[GFN1-xTB (tight binding)] tetragonal SnSi5 [I-4m2], +1.2% strain applied along the [110] axis: strain energy = 0.777 meV/atom, axial stress under uniaxial loading (tensile positive) = 0.899 GPa
[GGA-PBEsol] rhombohedral LaPd2In [R-3m]: bulk modulus = 83 GPa
[mBEEF] B5N3PAs [Imm2]: atomic volume = 8.3 A^3/atom
[GGA-PBEsol] Hf3TiPd2 [P4mm], -0.8% biaxial strain in the (001) plane: lowest zone-centre optic mode frequency (negative when imaginary) = 66.54 cm^-1
[PET-OMAD-S (machine-learned potential)] orthorhombic Hg3CdS2Se2 [Cmm2]: lowest zone-centre optic mode frequency (negative when imaginary) = 15.60 cm^-1
[HSE06] cubic MnFe2Ga [Fm-3m], lattice parameters set to MnFe2Si values: net spin moment = 2.38 Bohr magnetons per atom
[GGA-PBEsol] Li2Ga2SeSTe2 [P1]: atomic volume = 25.1 A^3/atom
[HSE06] ScCu4Au [F-43m]: atomic volume = 14.1 A^3/atom
[GGA-PBEsol] tetragonal ScGeSb [P4/nmm]: C33 = 141.9 GPa, C44 = 58.99 GPa, directionally averaged bare plasma frequency = 5.369 eV, ab-plane unscreened plasma frequency = 6.121 eV, direction-averaged ρλ = 11.21 10⁻¹⁶ Ω m², in-plane ρλ product = 9.046 10⁻¹⁶ Ω m²
[PET-OMAD-S (machine-learned potential)] hexagonal ScTiB4 [P6/mmm], superlattice period 1 + 1: atomic volume = 9.1 A^3/atom
[HSE06] trigonal PdZn2 [P-3m1] (remark: without LO-TO splitting): highest optical phonon frequency at Γ = 196 cm^-1
[PET-OMAD-S+D3(BJ) (machine-learned potential)] Te2AsPSe [C2/m] (remark: doubtful: the cell and its end members may not have kept one structure): excess enthalpy over a mechanical mixture of R-3m Te2As2Se and R-3m Te2P2Se = 11.99 meV/atom
[r²SCAN+SOC] monoclinic Cd3PBrI2 [Pm]: atomic volume = 35.5 A^3/atom
[GGA-PBEsol] hexagonal ZnHf4InC2 [P-6m2]: DOS within ~0.2 eV of EF = 0.558 states/eV per atom, Hill-averaged shear modulus GH = 76.60 GPa, isotropic Young's modulus in the Voigt–Reuss–Hill (VRH) scheme = 193.4 GPa, C11 = 282.0 GPa, C12 = 84.04 GPa, C13 = 65.32 GPa
[vdW-DF-C09] rhombohedral Ti3S3Se2Te [R3], pressurized to 2 GPa: DOS within ~0.2 eV of EF = 0.345 states/eV per atom
[GGA-PBEsol] rhombohedral BaRh2In [R-3m]: resistivity ρ at 300 K = 49.5 uOhm cm
[r²SCAN+D3(BJ)] Hf2S3Se [Pm], -1.5% biaxial strain in the (100) plane: calculated energy gap = 0.91 eV
[GGA-PBEsol] AgIn3P2Se2 [P-4m2]: E_f = -0.28 eV/atom
[CAM-B3LYP] trigonal Sn3Mg3Se5Te [P3m1]: calculated min. direct gap = 3.487 eV
[GGA-PBEsol] monoclinic K2CaTiS4 [P2/m]: shear sound speed (polycrystalline) = 3.323 km s⁻¹, Debye temperature from elastic constants = 386.7 K
[WC] β-Ga2O3 [C2/m], +1% uniaxial strain along [010]: strain energy = 0.884 meV/atom, axial stress under uniaxial loading (tensile positive) = 2.579 GPa
[Stillinger-Weber (force field)] zinc-blende ZnSe [F-43m], -3% uniaxial strain along [001]: atomic volume = 22.5 A^3/atom [experiment: unstrained ZnSe (F-43m): volume = 22.76 Å³/atom (diffraction)]
[r²SCAN] beta-BaZrP2O8 (remark: without LO-TO splitting): highest optical phonon frequency at Γ = 1207 cm^-1
[r²SCAN] orthorhombic Y2ScInN4 [Pmm2], -1.2% strain applied along the [001] axis: longest center-to-vertex distance in the Y coordination polyhedron = 2.444 Å, mean ε_trans = 0.264 %